DFT results

At the r²SCAN+SOC level, the point defect V_Sn× in Sn₂Ag₆Sr [P4/mmm, no. 123] (periodic cell with 36 atoms) shows a near-Fermi-level density of states (DOS, window half-width ≈ 0.4 eV) of 0.327 states/eV per atom.
According to r²SCAN+D3(BJ), a 2D slab of SnTiSe₄ [C2/m, no. 12] (layer count 4) has a near-Fermi-level density of states (DOS, window half-width ≈ 0.2 eV) of 0.281 states/eV per atom.
At the HSE06 level, the (001) facet of iron(II) fluoride (FeF₂) [Pbcn, no. 60] (slab thickness = 9.8 Å) (remark: not the ground state) shows a theoretical Eg of 3.28 eV.
At the HSE06 level, the point defect Mn_Zr in baddeleyite (zirconia) (1 of 8 replaced) shows a substitution energy E_sub of 6.98 eV.
According to PBEsol, the point defect Sn_Nb (site 1 of 4) in IrWNb₆ [Amm2, no. 38] (1 of 24 replaced) has a near-Fermi-level density of states (DOS, window half-width ≈ 0.4 eV) of 0.667 states/eV per atom.
According to r2SCAN, Zn₃NiPt₂La₃ [P-62m, no. 189] has a near-Fermi-level density of states (DOS, window half-width ≈ 0.4 eV) of 0.632 states/eV per atom.
Experimentally, WP (Pnma) has a volume of 14.39 Å³/atom (diffraction). At the PBEsol level, tungsten phosphide (WP) [P-6m2, no. 187] shows a V/N of 14.3 Å^3/atom.
At the PBEsol level, Ga₄Co₅Mn [P4/mmm, no. 123] shows a near-Fermi-level density of states (DOS, window half-width ≈ 0.2 eV) of 0.592 states/eV per atom, a spin polarisation near the Fermi level of 43.31 %, a G_VRH of 85.62 GPa, a Young's modulus (Voigt–Reuss–Hill average) of 224.9 GPa, an elastic stiffness constant C11 of 263.0 GPa and an elastic stiffness constant C12 of 162.0 GPa.
According to r2SCAN, the (11-20) facet of NbCaB₄ [P6/mmm, no. 191] (slab thickness = 7.7 Å) has a mean nearest-neighbour distance of 2.001 angstrom, a film thickness t from the outermost nuclear positions of 7.254 angstrom and a separation of the closest pair of atoms of 1.653 angstrom.
At the r²SCAN+D3(BJ)-ATM level, the point defect V_Se× in ZnNaSeH [R-3m, no. 166] (32-atom host supercell, chemical potentials taken from the elemental phases) shows a formation enthalpy of 4.05 eV.
At the optB88-vdW level, a neutral Sn-on-Ti antisite (site 2 of 2) in Ti2NbSn [Ama2] (32-atom cell, from the pure elements) (remark: doubtful: it includes the strain energy of another functional's geometry) shows a formation enthalpy of 1.03 eV.
According to HSE06+D3(BJ), the point defect Te_I (3-fold site) in Bi₆PbPtI₁₂ [R-3, no. 148] (1 of 24 replaced) has a theoretical max. energy gap near EF of 1.579 eV and a theoretical ε(lowest unoccupied) − ε(highest occupied) of 0.000 eV.
According to HSE06, Cu4MnTeSe3 [Cm] has a theoretical Eg of 0.00 eV.
At the HSE06 level, Co₂TiSe₃ [P2₁/m, no. 11] shows a theoretical Eg of 0.00 eV.
At the r2SCAN level, the (010) facet of CoHf₂Si₂ [C2/m, no. 12] (slab thickness = 3.8 Å) shows a mean nearest-neighbour distance of 2.415 angstrom, a film thickness t from the outermost nuclear positions of 2.589 angstrom and a separation of the closest pair of atoms of 2.266 angstrom.
According to HSE06, the point defect Si_Ge in AlSr₂GeAs [P-1, no. 2] (1 of 6 replaced) has a substitution energy E_sub of 0.45 eV.
At the r2SCAN level, Al₆AgNiPt₂ [P3m1, no. 156] shows a lattice constant a of 4.196 angstrom, a cell parameter along the c axis of 10.29 angstrom, a D_calc of 7.603 g/cm^3, a mean nearest-neighbour distance of 2.501 angstrom and a separation of the closest pair of atoms of 2.451 angstrom.
According to PET-OMat-S (machine-learned potential), the point defect V_Mg× (site 2 of 2) in Cd₂MgS₃ [Cm, no. 8] (36-atom host supercell, chemical potentials taken from the elemental phases) has a formation enthalpy of 5.48 eV.
At the SevenNet-0 (machine-learned potential) level, MnCoPtAl [F-43m] shows a lowest q = 0 optical phonon frequency ν_opt (minus sign if imaginary) of 93.18 cm-1.
According to HSE06, Rb2Li4Ac2Bi3Sb [Cm] has a bulk elastic modulus of 23 GPa.
According to HSE06, Ga₅In₃P₂Sb₆ [Pmm2, no. 25] has a theoretical max. energy gap near EF of 0.396 eV and a theoretical ε(lowest unoccupied) − ε(highest occupied) of 0.396 eV.
At the PET-MAD-S 1.6 (machine-learned potential) level, RbFr₂Sb [P6₃/mmc, no. 194] shows a ΔEf of -0.46 eV/atom.
According to r2SCAN, the (110) facet of Ga₂GeTe [I-42d, no. 122] (slab thickness = 16.8 Å) has an E_vac − E_VBM of 4.79 eV.
At the PBEsol+DMFT level, the point defect V_Ge× (site 1 of 4) in FeLa₂Ge₄ [Amm2, no. 38] (periodic cell with 35 atoms) shows a maximum dynamically screened moment of a d shell in the paramagnetic state of 1.225 Bohr magnetons and a largest unscreened (instantaneous) d-shell local moment of 2.034 Bohr magnetons.